Task: estimate the r2SCAN meta-GGA result for VAsCl in #156.
Answer: net magnetic moment μ 0.30 μB/atom

Task: estimate the r2SCAN meta-GGA result for HAsTe3 in #148.
Answer: average DOS within approximately ±0.2 eV of the Fermi level 0.461 states/eV per atom

Q: What does r2SCAN meta-GGA give for FeNi2Ge in #123 (remark: not the ground state)?
A: The average DOS within approximately ±0.2 eV of the Fermi level is 0.602 states/eV per atom, the average band velocity magnitude at EF is 4.029 10⁵ m/s, the spin polarization around the Fermi energy is -11.93 % and the largest on-site spin moment is 2.749 Bohr magnetons.

When RbAuBr3 (C2/m) is measured, the volume is 33.93 Å³/atom (diffraction).
Task: estimate the PW91 result for RbAuBr3 in #12.
Answer: average volume per atom 36.2 Å3/atom